First-principles data

We ran RPBE on BiRuO₃ (R3c) and found that its density of states within about 0.2 eV of the Fermi energy is 0.606 states/eV per atom.
We ran LDA on TiNbAl6 (C2/m) (+2% biaxial strain in the (100) plane) and found that its longest Ti–X distance (X = first-shell neighbor) is 2.877 Å and its strain along the (100) plane normal is -0.791 %.
We ran GGA-PBEsol on MnFeNi₂ (Pmmm) ((001) in-plane biaxial strain of +0.8%) (remark: not the ground state) and found that its magnetic moment per atom is 1.24 μB/atom.
When MgPbSSe (R3m) is calculated with GGA-PBEsol, the second-order elastic constant C13 is 44.71 GPa, the second-order elastic constant C33 is 102.0 GPa and the second-order elastic constant C44 is 43.69 GPa.
When CaSrFeBiO₆ (F4̄3m) (under 4 GPa) is calculated with HSE, the magnetic moment per atom is 0.34 μB/atom.
When cinnabar-type mercury oxide is calculated with PBE+D3(BJ), the volume per atom is 16.8 Å^3/atom. As measured, HgO (Imm2) has a volume of 16.13 Å³/atom (diffraction).
We ran MACE-MPA-0+D3(BJ) (machine-learned potential) on ScGa₃O₆ (Cm) and found that its volume per atom is 11.3 Å^3/atom.
We ran GGA-PBE on ordered NaTa₀.₅Nb₀.₅O₃ (R3) and found that its formation energy per atom is -2.60 eV per atom.
When Hf₂TaC₂N (P3̄m1) is calculated with MACE-MPA-0 (machine-learned potential), the formation energy per atom is -1.22 eV per atom.
We ran GGA-PBEsol on ordered AgSn₀.₅Si₀.₅ (Pmn2₁) and found that its volume per atom is 19.3 Å^3/atom.
When silicon(IV) oxide (I4₁/amd) is calculated with PET-MAD-S 1.6 (machine-learned potential), the volume per atom is 8.5 Å^3/atom. Experiment gives SiO2 (P3121) a volume of 12.56 Å³/atom (diffraction).
We ran r²SCAN on nickel sulphide (Fm3̄m) ((001) in-plane biaxial strain of +1%) and found that its volume per atom is 13.2 Å^3/atom. Measurements on unstrained NiS (R3m) find a volume of 13.96 Å³/atom (diffraction).
We ran GGA-PBE on MgMn₆Sn₆ (P6/mmm) (ferromagnetic (0001) planes stacked antiferromagnetically) and found that its lattice parameter a is 5.460 Å, its c-axis lattice parameter is 8.969 Å, its mass density is 7.645 g/cm³ and its average nearest-neighbor distance is 2.763 Å. Experiment gives MgMn6Sn6 (P6/mmm) a = 5.524, c = 9.037 Å (single crystal, XRD).
We ran PET-OMat-S (machine-learned potential) on Zr3Si3N8 (R3) and found that its bulk elastic modulus is 147 GPa.
When LiZnSb (P63mc) (+2.4% uniaxial strain along [010]) is calculated with LDA (remark: doubtful: the gap is so narrow that the bands may be inverted), the CBM effective mass is 0.14 m_0.
When cadmium(II) telluride (under 1 GPa) is calculated with GGA-PBEsol, the volume per atom is 33.5 Å^3/atom. In experiments on CdTe (F-43m) at ambient pressure, the volume is 34.01 Å³/atom (diffraction).
We ran PBE+D3 on demicheleite-(Br) (bismuth thiobromide) ((100) in-plane biaxial strain of -3%) and found that its volume per atom is 27.1 Å^3/atom. In the lab, unstrained BiSBr (Pnma) shows a volume of 26.00 Å³/atom (diffraction).
When rutile manganous fluoride is calculated with GGA-PBE, the volume per atom is 13.5 Å^3/atom. In the lab, it shows a volume of 13.10 Å³/atom (diffraction).
We ran GGA-PBEsol on HfW₂VO₈ (P4̄m2) (lattice parameters set to HfTi₂VO₈ values) and found that its density of states within about 0.4 eV of the Fermi energy is 0.420 states/eV per atom, its spin polarization ratio near the Fermi energy is 8.75 % and its maximum spin magnetic moment on a single atom is 0.197 μB.
When ordered Sn₀.₂₅Ge₀.₂₅Si₀.₅O₂ (Immm) (+2% uniaxial deformation along [100]) is calculated with CHGNet 0.3.0 (machine-learned potential), the elastic strain energy is 4.494 meV per atom and the uniaxial tensile stress (negative in compression) is 7.388 GPa.
When LaYAl₂O₆ (I4̄2m) is calculated with HSE06@PBE, the theoretical lowest direct bandgap is 5.433 eV.
We ran rigid-ion Morse (force field) on tetragonal BaTiO3 (P4mm) (-0.5% uniaxial strain along [001]) (remark: doubtful) and found that its elastic strain energy is 0.130 meV per atom and its uniaxial tensile stress (negative in compression) is -0.667 GPa.
When ordered TiSe₀.₅S₀.₅ (P6̄m2) is calculated with r²SCAN, the formation energy per atom is -1.41 eV per atom.
When Nb₂Zr₂N₃ (I4/mmm) (+3.6% uniaxial deformation along [110]) is calculated with r²SCAN, the density of states within about 0.2 eV of the Fermi energy is 0.442 states/eV per atom.
When ordered CdSe₀.₅Te₀.₅ (R3̄m) is calculated with GGA-PBE, the density of states within about 0.2 eV of the Fermi energy is 0.314 states/eV per atom and the avg. Fermi velocity v_F is 4.453 10⁵ m/s.
We ran GGA-PBE on BaPbTiSnO₆ (P4₂/mmc) (-0.8% uniaxial deformation along [001]) and found that its lattice parameter a is 5.772 Å, its c-axis lattice parameter is 8.083 Å, its mass density is 7.486 g/cm³, its average nearest-neighbor distance is 2.168 Å, its minimum first-shell distance around Ti is 1.969 Å and its longest Ti–X distance (X = first-shell neighbor) is 1.990 Å.
When KYSi₂O₆ (P4/mmm) (under 4 GPa) is calculated with revPBE, the theoretical band-gap energy is 3.89 eV.
We ran SevenNet-0 (machine-learned potential) on Li₂NiIn (F4̄3m) ((111) in-plane biaxial strain of +1.2%) and found that its elastic strain energy is 1.245 meV per atom and its ⟨σ_∥⟩ (tension positive) is 1.109 GPa.
When MnP-type molybdenum monoarsenide (Pnma) is calculated with PET-OMat-S (machine-learned potential), the formation energy per atom is -0.24 eV per atom.
We ran GGA-PBE on SiSb₂O₇ (P6₃/m) and found that its volume per atom is 15.2 Å^3/atom.
When cubic perovskite barium metagermanate (under 2 GPa) is calculated with HSE, the theoretical lowest direct bandgap is 0.663 eV.
When LiAuO (Fddd) is calculated with r²SCAN, the lowest q = 0 optical phonon frequency ν_opt (minus sign if imaginary) is -161.6 cm⁻¹.